DFT results

SrCdO2 (space group Cmmm)
functional: hybrid DFT (HSE06)
computed band gap: 2.03 eV

triclinic Cs$_{4}$CrSiP$_{4}$ (space group P$\bar{1}$, no. 2)
functional: r2SCAN+rVV10
computed band gap: 0.38 eV

tetragonal SrSiN$_{2}$ (space group I$\bar{4}$2d, no. 122)
functional: hybrid DFT (HSE06)
computed band gap: 4.64 eV
observed: SrSiN2 (P21/c): band gap 4.2 eV (powder, diffuse reflectance)

orthorhombic Rb$_{2}$Ni$_{3}$Se$_{4}$ (space group Fddd, no. 70)
functional: hybrid DFT (HSE06)
computed band gap: 1.84 eV

trigonal Pt$_{2}$ZrSe$_{6}$ (space group P$\bar{3}$1m, no. 162)
functional: hybrid DFT (HSE06)
computed band gap: 1.31 eV

delafossite YCuO$_{2}$ (space group R$\bar{3}$m, no. 166)
functional: DFT (PBEsol)
computed band gap: 2.59 eV
observed: YCuO2 (phase not stated): optical gap 3.5 eV

rhombohedral AgCu(CN)$_{2}$ (space group R$\bar{3}$m, no. 166)
functional: hybrid DFT (HSE06)
computed band gap: 3.89 eV

orthorhombic BaFe$_{2}$O$_{3}$ (space group Immm, no. 71)
functional: r2SCAN+U
computed band gap: 1.85 eV

orthorhombic KCu$_{2}$Cl$_{3}$ (space group Cmcm, no. 63)
functional: hybrid DFT (HSE06)
computed band gap: 3.68 eV

cubic CsRbBr$_{2}$ (space group Fm$\bar{3}$m, no. 225)
functional: an optimally tuned hybrid with spin-orbit coupling
computed band gap: 7.36 eV

hexagonal KNa$_{2}$Zn$_{3}$Sb$_{3}$ (space group P$\bar{6}$m2, no. 187)
functional: HSEsol
computed band gap: 0.81 eV

trigonal In$_{3}$SbSeS$_{2}$ (space group P3m1, no. 156)
functional: hybrid DFT (HSE06)
computed band gap: 0.21 eV

tetragonal CaWO$_{4}$ (space group I4$_{1}$/a, no. 88)
functional: hybrid DFT (HSE06)
computed band gap: 5.70 eV

tetragonal Ra$_{2}$HfO$_{4}$ (space group I4/mmm, no. 139)
functional: hybrid DFT (HSE06)
computed band gap: 4.78 eV

monoclinic TeI$_{2}$ (space group P2$_{1}$/c, no. 14)
functional: hybrid DFT (HSE06)
computed band gap: 1.27 eV

monoclinic IrSCl$_{3}$ (space group P2$_{1}$, no. 4)
functional: hybrid DFT (HSE06)
computed band gap: 3.18 eV